First-principles data

Compound & Symmetry & System & Method & Remark & Theoretical energy band gap [eV] & experiment \\
\hline
monoclinic BaCa$_2$Ag$_3$O$_6$ & C2/m & - & PBEsol & - & 0.00 & - \\
tetragonal Mn2YB2 & No. 139 & - & PBEsol+SOC & - & 0.00 & - \\
orthorhombic ordered Sc$_{0.4}$In$_{0.4}$Ga$_{0.2}$N & Immm & (010) slab, 4.6 Å thick layer & PBEsol & - & 0.89 & - \\
hexagonal SrAuP & P6$_3$/mmc & (11-20) slab, 4.3 Å thick layer & sX-LDA & - & 1.06 & - \\
orthorhombic NaLi$_2$Lu$_3$Rh$_3$Sb$_3$ & Imm2 & - & HSE06 & - & 0.81 & - \\
tetragonal MgCo$_2$B$_2$ & I4/mmm & - & HSE06 & - & 0.00 & - \\
CoPtCu4 & P-3m1 & (10-10) surface, 6.7 Å film & PBEsol & - & 0.00 & - \\
tetragonal rubidium silver bismuth chloride (Rb$_2$AgBiCl$_6$) & I4/m & (100) slab, 14.6 Å thick layer & HISS & - & 3.73 & - \\
monoclinic ordered BaMgAgAl$_{0.5}$Ga$_{0.5}$ & Pm & - & mBEEF & - & 0.00 & - \\
orthorhombic lithium bisulfide (LiSH) & Ama2 & - & revM06 & - & 6.18 & - \\
1T-palladium diselenide & P-3m1 & (11-20) slab, 9.4 Å thick layer & HSE06 & - & 0.00 & bulk PdSe2 (layered pentagonal, Pbca): band gap 0.5 eV (optical transmission and reflection) \\
hexagonal V$_4$AlC$_2$P & P-6m2 & (11-20) slab, 4.4 Å thick layer & r2SCAN & - & 0.00 & - \\
monoclinic Sr$_6$N$_2$OF$_3$ & C2/m & - & HSE06 & - & 0.00 & - \\
TiVO4 & C2221 & - & HSE06 & doubtful & 1.48 & - \\
monoclinic Mo2Se4Te4TiW & Cm, no. 8 & - & HSE06+D3(BJ) & - & 0.00 & - \\
cubic V$_2$WFe & Fm-3m & (110) slab, 8.3 Å thick layer & LDA & - & 0.00 & - \\
rhombohedral ordered GeSe$_{0.5}$Te$_{0.5}$ & R3m & - & BLYP & - & 0.58 & - \\
monoclinic NaSbSeS & P2/m & - & CAM-B3LYP & - & 3.76 & - \\
LaAg2Zn & R-3m & (11-20) surface, 4.6 Å film & HSE06 & - & 0.00 & - \\
MoCr & - & slab cut parallel to the (110) plane, t ≈ 10 Å, outermost Cr atoms replaced with W & HSE06 & - & 0.00 & - \\
Ga3AlP2As2 & Pm & - & M11 & - & 5.93 & - \\
Hf2TaCo4Ge2Si2 & Imm2 & - & HSE06 & - & 0.00 & - \\
tetragonal LaRhSn$_3$ & I4mm & (100) slab, 7.1 Å thick layer & HISS+SOC & - & 0.00 & - \\
orthorhombic RbAlS$_2$ & Ama2 & (110) slab, 5.2 Å thick layer & HSE12+SOC & - & 3.91 & - \\
monoclinic CsAuSe$_3$ & C2/c & - & r2SCAN & - & 1.42 & - \\
orthorhombic RbAg$_2$Cl$_3$ & Immm & (100) slab, 8.5 Å thick layer & PBEsol & - & 1.73 & - \\
Co2Ga2Ge & P-3m1 & (10-10) surface, 3.4 Å film & HISS+SOC & - & 0.00 & - \\
CaRhSn$_2$ & - & slab cut parallel to the (001) plane, t ≈ 15 Å, outermost Sn atoms replaced with Pb & rVV10 & - & 0.00 & - \\
Mo2RhNi & Pmmm & (110) surface, 11.0 Å film & r2SCAN+rVV10 & - & 0.00 & - \\
tetragonal ZrOTe & P4/nmm & isolated sheet, number of layers: 1 & rVV10 & - & 0.73 & - \\
tetragonal CaCoF$_4$ & I4$_1$/a & (001) slab, 5.5 Å thick layer & HSEsol & - & 5.09 & - \\
La2Rh2Au & Cmmm & (110) surface, 11.4 Å film & r2SCAN & - & 0.00 & - \\